At the GGA-PBEsol level, rhombohedral Na2Mg2CO (R3m, rhombohedral) shows a ΔE_f of -0.21 eV atom⁻¹. At the LAK level, monoclinic Ni3Sn2Sb2 (C2/m, monoclinic) (remark: doubtful: it includes the strain energy of another functional's geometry) shows a ΔE_f of 0.01 eV atom⁻¹. According to GGA-PBE, orthorhombic LiCuO2 (Cmcm, orthorhombic) (remark: doubtful: it includes the strain energy of another functional's geometry) has a ΔE_f of -1.05 eV atom⁻¹. According to SevenNet-0 (machine-learned potential), cubic PbSrTi2O6 (Fm-3m, cubic) has a ΔE_f of -2.75 eV atom⁻¹. According to vdW-DF-C09, beta-Nb2N (remark: doubtful: it includes the strain energy of another functional's geometry) has a ΔE_f of -1.24 eV atom⁻¹. When Nb2N (P-31m) is measured, the formation enthalpy is -255.6 kJ/mol, or -0.8832 eV/atom (298.15 K, combustion bomb calorimetry). According to AM05, trigonal In2GaN3 (P3m1, trigonal) (remark: doubtful: it includes the strain energy of another functional's geometry) has a ΔE_f of -0.19 eV atom⁻¹. According to PET-OMat-S (machine-learned potential), orthorhombic Pd2InAs (Pmn21, orthorhombic) has a ΔE_f of -0.43 eV atom⁻¹. According to MACE-MPA-0 (machine-learned potential), tetragonal Lu2Si3N4O3 (P-421m, tetragonal) has a ΔE_f of -2.19 eV atom⁻¹. According to GGA-PBE, orthorhombic VWO5 (Pmma, orthorhombic) has a ΔE_f of -2.12 eV atom⁻¹. According to SevenNet-0 (machine-learned potential), hexagonal InGaSeTe (P63mc, hexagonal) (remark: doubtful: it includes the strain energy of another functional's geometry) has a ΔE_f of -0.39 eV atom⁻¹. At the GGA-PBEsol level, monoclinic ordered Sn0.5Ge0.25Si0.25 (Cm, monoclinic) shows a ΔE_f of 0.15 eV atom⁻¹. At the DFT-LDA level, a sheet of PtSn2S6 shows a ΔE_f of -0.50 eV atom⁻¹.